Computed values

At the PBEsol level, rhombohedral ordered Cd₀.₄Zn₀.₆O [#160] (in the Mg₂Zn₃O₅ lattice) shows a mean NN distance of 1.929 Å and an average distance from the Cd site to its 4 nearest neighbors of 2.088 Å.
According to HSE06@PBE, orthorhombic PbSrZr₂O₆ [#38] has a calculated Eg of 4.99 eV.
According to PET-OMat-S (machine-learned potential), orthorhombic TiCr₂Ge₆ [#21] ((001) biaxial strain, ε = -4.5%) has a volume of 14.0 Å³ per atom.
According to PBE, trigonal ordered Mg₀.₅Zn₀.₅O [#156] ((0001) biaxial strain, ε = +1.6%) has a calculated Eg (direct) of 1.435 eV. In experiments on Mg0.5Zn0.5O (alloy, P63mc), the band gap is 4.5 eV (film).
According to PBE+D3(BJ), SnGe2SiO8 [P2/m] (remark: doubtful: it includes the strain energy of another functional's geometry) has a ΔEf of -1.82 eV atom⁻¹.
At the optB86b-vdW level, orthorhombic ordered NiGe₀.₅Si₀.₅ [#26] ((001) biaxial strain, ε = +3%) shows a density of states at the Fermi energy of 0.325 states/eV per atom.
According to PBEsol, tetragonal Co₃Ni₃PdZn [#99] has a density of 9.667 g/cm³, a mean NN distance of 2.466 Å, a lattice constant a of 2.535 Å, a unit-cell parameter c of 14.02 Å and an average distance from the Ni site to its 12 nearest neighbors of 2.488 Å.
According to PBEsol, an atomically thin sheet of ordered Hf₀.₅Zr₀.₅S₂ has an IP of 6.33 eV.